Calculated properties

Formula; Symmetry; Case; Functional; Remark; Result; experiment
KLiSnN2; P-4m2, no. 115; under biaxial strain of +0.5% in the (100) plane; r2SCAN meta-GGA; -; mean electron mass 0.22 m_e; -
ordered Sn1.5Ge1.5N4; Pm, no. 6; under biaxial strain of -0.75% in the (001) plane; DFT (PBEsol); -; volume 13.9 Å³/atom; -
HfTaNbN3; I4mm, no. 107; -; PET-OMat-S (machine-learned potential); -; energy of formation -1.26 eV/atom; -
antifluorite magnesium silicide; -; -; PET-OMAD-S (machine-learned potential); -; energy of formation -0.16 eV/atom; formation enthalpy -67 kJ/mol
PbPtSe4; -; 2D slab; HSE06 hybrid DFT; -; electron affinity 5.43 eV; -
NbMoCSi; R3m, no. 160; -; PET-MAD-S 1.6 (machine-learned potential); -; bulk modulus 220 GPa; -
ZrO2; P42/nmc; -1% uniaxial strain along [110]; DFT (PBEsol); -; static permittivity 46.1; unstrained ZrO2 (tetragonal, P42/nmc): static permittivity 26 (ceramic, 298 K, at 100 kHz)
PtAgCuAl; Pmmm, no. 47; uniaxial strain ε = -0.5% along [010]; DFT (PBEsol); -; "density of states within about 0.2 eV of the Fermi level 0.380 states/eV per atom; mean Fermi velocity 6.979 10⁵ m/s; energy relative to the unstrained cell 0.106 meV/atom; uniaxial stress, positive in tension -0.277 GPa"; -
SnC; P63mc; +3% biaxial strain in the (0001) plane; r2SCAN meta-GGA; -; strain normal to the (0001) plane -0.968 %; -
HgZn5Te6; Cm, no. 8; under biaxial strain of -1% in the (100) plane; DFT (PBEsol); -; mean electron mass 0.07 m_e; -
Bi2ScFeO6; Cm; -; RPBE; -; net moment 0.50 μB/atom; -
CdZn2As2; P-42m, no. 111; -; SevenNet-0 (machine-learned potential); without LO-TO splitting; top optical phonon 171 cm-1; -